First-principles data

PdBe in Pm-3m, No. 221, in the PdCu lattice by GGA-PBE -> density of states N(E) averaged over approximately E<sub>F</sub> ± 0.2 eV 0.484 states/eV per atom, ⟨v<sub>F</sub>⟩ 6.066 10⁵ m/s
rock-salt ScSb in Fm-3m, No. 225, under biaxial strain of -0.5% in the (110) plane by DFT-LDA -> density of states N(E) averaged over approximately E<sub>F</sub> ± 0.2 eV 0.185 states/eV per atom, ⟨v<sub>F</sub>⟩ 6.821 10⁵ m/s
L12 Pt<sub>3</sub>Sn in Pm-3m, No. 221, +2% (001) biaxial strain, out-of-plane dimension fixed by r²SCAN -> density of states N(E) averaged over approximately E<sub>F</sub> ± 0.2 eV 0.278 states/eV per atom, ⟨v<sub>F</sub>⟩ 3.200 10⁵ m/s, Drude ħω_p (rms average over x, y and z) 2.216 eV, in-plane Drude plasma frequency 2.113 eV, c-axis Drude plasma frequency 2.411 eV, ρ<sub>0λ</sub> averaged over transport directions 35.92 10⁻¹⁶ Ω m²
WCSi in I4mm, No. 107 by AM05 -> density of states N(E) averaged over approximately E<sub>F</sub> ± 0.2 eV 0.404 states/eV per atom, ⟨v<sub>F</sub>⟩ 5.436 10⁵ m/s
Pd<sub>2</sub>AuInSn in P3m1, No. 156 by r2SCAN+SOC -> density of states N(E) averaged over approximately E<sub>F</sub> ± 0.2 eV 0.377 states/eV per atom
CdO in Fm-3m, No. 225 by GGA-PBE (remark: doubtful) -> density of states N(E) averaged over approximately E<sub>F</sub> ± 0.2 eV 0.041 states/eV per atom
WIr2Al in P4/mmm by DFT-LDA -> density of states N(E) averaged over approximately E<sub>F</sub> ± 0.2 eV 0.247 states/eV per atom, ⟨v<sub>F</sub>⟩ 7.777 10⁵ m/s
fcc Ir in Fm-3m by r²SCAN -> density of states N(E) averaged over approximately E<sub>F</sub> ± 0.2 eV 0.877 states/eV per atom, ⟨v<sub>F</sub>⟩ 8.174 10⁵ m/s, Hill shear modulus 239.4 GPa, polycrystalline Young's modulus (Hill) 593.2 GPa, elastic stiffness coefficient c<sub>11</sub> 635.4 GPa, elastic stiffness coefficient c<sub>12</sub> 250.4 GPa; vs lab value: shear modulus = 209 GPa (fcc), Young's modulus = 528 GPa, C11 = 580 GPa (single crystal, 300 K), C12 = 242 GPa (single crystal, 300 K)
Nb2IrCu in Pmm2, on the lattice of Mo2IrCu by GGA-PBEsol -> density of states N(E) averaged over approximately E<sub>F</sub> ± 0.2 eV 0.746 states/eV per atom, ⟨v<sub>F</sub>⟩ 3.801 10⁵ m/s, Drude ħω_p (rms average over x, y and z) 5.228 eV, ρ<sub>0λ</sub> averaged over transport directions 8.677 10⁻¹⁶ Ω m²
TiRuAgGa in I-4m2, No. 119 by r²SCAN -> density of states N(E) averaged over approximately E<sub>F</sub> ± 0.2 eV 0.570 states/eV per atom, ⟨v<sub>F</sub>⟩ 4.042 10⁵ m/s, Drude ħω_p (rms average over x, y and z) 4.665 eV, in-plane Drude plasma frequency 4.858 eV, c-axis Drude plasma frequency 4.254 eV, ρ<sub>0λ</sub> averaged over transport directions 11.06 10⁻¹⁶ Ω m²
A15 V<sub>3</sub>Rh by LAK -> density of states N(E) averaged over approximately E<sub>F</sub> ± 0.2 eV 0.632 states/eV per atom
TaW2 in P-3m1 by r²SCAN -> density of states N(E) averaged over approximately E<sub>F</sub> ± 0.2 eV 0.427 states/eV per atom, ⟨v<sub>F</sub>⟩ 7.433 10⁵ m/s
alpha-MoB<sub>2</sub>, under 16 GPa by GGA-PBEsol -> density of states N(E) averaged over approximately E<sub>F</sub> ± 0.2 eV 0.457 states/eV per atom, ⟨v<sub>F</sub>⟩ 6.923 10⁵ m/s, Drude ħω_p (rms average over x, y and z) 8.730 eV, in-plane Drude plasma frequency 8.322 eV, c-axis Drude plasma frequency 9.495 eV, ρ<sub>0λ</sub> averaged over transport directions 4.960 10⁻¹⁶ Ω m²
Lu in P63/mmc by AM05 -> density of states N(E) averaged over approximately E<sub>F</sub> ± 0.2 eV 1.608 states/eV per atom, ⟨v<sub>F</sub>⟩ 3.274 10⁵ m/s
fluorite-type NbH<sub>2</sub> by GGA-PBEsol -> density of states N(E) averaged over approximately E<sub>F</sub> ± 0.2 eV 0.327 states/eV per atom, ⟨v<sub>F</sub>⟩ 5.391 10⁵ m/s, Hill shear modulus 80.80 GPa, polycrystalline Young's modulus (Hill) 212.7 GPa, elastic stiffness coefficient c<sub>11</sub> 288.3 GPa, elastic stiffness coefficient c<sub>12</sub> 145.4 GPa
fluorite-type TiH<sub>2</sub> by GGA-PBEsol -> density of states N(E) averaged over approximately E<sub>F</sub> ± 0.2 eV 0.562 states/eV per atom, ⟨v<sub>F</sub>⟩ 1.947 10⁵ m/s
D022 VAl<sub>3</sub> by DFT-LDA (remark: doubtful) -> density of states N(E) averaged over approximately E<sub>F</sub> ± 0.2 eV 0.209 states/eV per atom
Heusler VFe<sub>2</sub>Al by DFT-LDA (remark: doubtful: the average over energy may be far from the value at the Fermi level itself, and can even change the other way) -> density of states N(E) averaged over approximately E<sub>F</sub> ± 0.2 eV 0.121 states/eV per atom
Sc<sub>3</sub>SnC in Pm-3m, No. 221 by GGA-PBEsol -> density of states N(E) averaged over approximately E<sub>F</sub> ± 0.2 eV 0.490 states/eV per atom, Hill shear modulus 87.56 GPa, polycrystalline Young's modulus (Hill) 207.3 GPa, elastic stiffness coefficient c<sub>11</sub> 242.3 GPa, elastic stiffness coefficient c<sub>12</sub> 42.75 GPa, elastic stiffness coefficient c<sub>44</sub> 80.25 GPa
Ti<sub>2</sub>TaC<sub>2</sub>N in P-3m1, No. 164, in the Hf<sub>2</sub>TaC<sub>2</sub>N lattice by r²SCAN -> density of states N(E) averaged over approximately E<sub>F</sub> ± 0.2 eV 0.385 states/eV per atom
rock-salt TiC in Fm-3m, No. 225, under 6 GPa by DFT-LDA -> density of states N(E) averaged over approximately E<sub>F</sub> ± 0.2 eV 0.149 states/eV per atom
Hf2ZrC3 in I4/mmm by optB88-vdW -> density of states N(E) averaged over approximately E<sub>F</sub> ± 0.2 eV 0.132 states/eV per atom
A15 Mo<sub>3</sub>Si by PW91 (remark: doubtful) -> density of states N(E) averaged over approximately E<sub>F</sub> ± 0.2 eV 0.493 states/eV per atom
YZnPb in F-43m, No. 216 by LAK -> density of states N(E) averaged over approximately E<sub>F</sub> ± 0.2 eV 0.555 states/eV per atom, ⟨v<sub>F</sub>⟩ 5.936 10⁵ m/s